Computed values

Within DFT-LDA, Au1 La1 Te2 (C2/m, #12) is found to have a volume of 31 Å³/atom. Within DFT (PBEsol), Ni4NbV3 (I4/mmm) is found to have an elastic constant C33 of 353.9 GPa, an elastic constant C44 of 135.1 GPa, a Poisson's ratio (Hill average) of 0.336, a longitudinal speed of sound in a polycrystal of 6.297 km/s, a transverse speed of sound in a polycrystal of 3.129 km/s and an elastic Debye temperature of 456.0 K. Within Stillinger-Weber (force field), zinc-blende CdTe (F-43m) (+1% uniaxial strain along [111]) is found to have a volume of 34 Å³/atom. In experiments on unstrained CdTe (F-43m), the volume is 34.01 Å³/atom (diffraction). TiPdAu (I4mm) was studied in DFT (r2SCAN), where its energy of formation equals -0.6 eV/atom.